Computed values

| compound | space group | system | functional | remark | cell volume per atom [A^3/atom] | expt. |
|---|---|---|---|---|---|---|
| orthorhombic Fe₃Co | No. 65 | uniaxial strain ∥ [010]: +1.5% | SevenNet-l3i5 (machine-learned potential) | - | 11 | - |
| zincblende CdTe | - | - | r²SCAN | - | 35 | volume = 34.01 Å³/atom (diffraction) |
| orthorhombic PNbO₄ | No. 65 | - | GGA-PBEsol | - | 9 | - |
| rhombohedral WTe₂ | No. 160 | - | optB88-vdW | - | 27 | - |
| cubic ZrSiO₄ | No. 216 | - | GGA-PBEsol | - | 23 | ZrSiO4 (I41/amd): volume = 10.88 Å³/atom (diffraction) |
| orthorhombic PbO | No. 31 | (010) biaxial strain, ε = -0.8% | LDA | doubtful | 18 | unstrained PbO (P4/nmm): volume = 19.83 Å³/atom (295 K, diffraction) |
| cubic BiAlO₃ | - | P = 4 GPa | PET-MAD-S 1.6 (machine-learned potential) | - | 10 | - |
| orthorhombic NbTa₅IrPt | No. 25 | - | r²SCAN | - | 17 | - |
| Ag2InGaS4 | I-4 | -2.4% uniaxial strain along [001] | PBE+D3(BJ) | - | 23 | - |
| trigonal SnSi₂CGe₂ | No. 156 | - | PET-MAD-S 1.6+D3(BJ) (machine-learned potential) | - | 19 | - |
| rhombohedral ordered PbS₀.₅Se₀.₅ | No. 166 | - | GGA-PBEsol | - | 27 | - |
| orthorhombic TiMo₂NbSi₄ | No. 25 | - | PET-MAD-S 1.6 (machine-learned potential) | - | 15 | - |
| monoclinic TiSi₃O₈ | No. 12 | - | GGA-PBE | - | 9 | - |
| rhombohedral KRbCu₂O₃ | No. 166 | P = 3 GPa | GGA-PBE | - | 21 | - |
| CsCl-type NiGa | - | - | GGA-PBE | - | 12 | volume = 12.09 Å³/atom (diffraction) |
| Ag4GeSe2S2 | P-421m | - | GGA-PBEsol | - | 21 | - |